DFT results

Al3CuCo in P3m1, #156 by DFT-PBEsol → ρ(300 K) 13 micro-ohm cm
Ca2Na2N in P-3m1, #164 by DFT-PBEsol → ρ(300 K) 8 micro-ohm cm
Pd6Ca2C in Fm-3m, #225 by DFT-r2SCAN → ρ(300 K) 31 micro-ohm cm
AlNiSi in F-43m, #216 by DFT-r2SCAN → ρ(300 K) 7 micro-ohm cm
AlBe4Fe in F-43m, #216 by DFT-r2SCAN → ρ(300 K) 23 micro-ohm cm
AlPd6Ca2 in Fm-3m, #225 by DFT-r2SCAN → ρ(300 K) 9 micro-ohm cm
Heusler SnPd2Sc by DFT-r2SCAN → ρ(300 K) 47 micro-ohm cm [experimental value: resistivity 86.38 μΩ cm (polycrystal, 300 K, ac van der Pauw four-probe)]
Ga4BeNiNa2As3 in R3m, #160 by DFT-PBEsol → ρ(300 K) 27 micro-ohm cm